{"formula": "Sr4Mg3Rh2", "sg": "No. 12", "xc": "r2SCAN meta-GGA", "imaginary part of the interband dielectric function at 0.5 eV": 65, "imaginary part of the interband dielectric function at 0.75 eV": 37, "imaginary part of the interband dielectric function at 1 eV": 23, "imaginary part of the interband dielectric function at 1.25 eV": 21, "imaginary part of the interband dielectric function at 1.5 eV": 14, "imaginary part of the interband dielectric function at 2 eV": 8.7}
{"formula": "β-gallium sesquiselenide", "sg": "No. 9", "xc": "r2SCAN meta-GGA", "bulk modulus B [GPa]": 35, "lab value": "bulk modulus 51 GPa (powder, high-pressure X-ray diffraction)"}
{"formula": "BaAgAlF6", "sg": "P312", "xc": "r2SCAN meta-GGA", "mean atomic volume [Å^3/atom]": 16.2}
{"formula": "MoCr8", "sg": "No. 139", "xc": "r2SCAN meta-GGA", "remark": "metallic, and in good metals electrons carry most of the heat", "ratio of bulk to shear moduli (K/G)": 1.00, "P-wave velocity VP [km s⁻¹]": 6.19, "transverse wave speed cT [km s⁻¹]": 4.05, "vm [km s⁻¹]": 4.44, "TD [K]": 559, "κph,min [W m-1 K-1]": 1.4}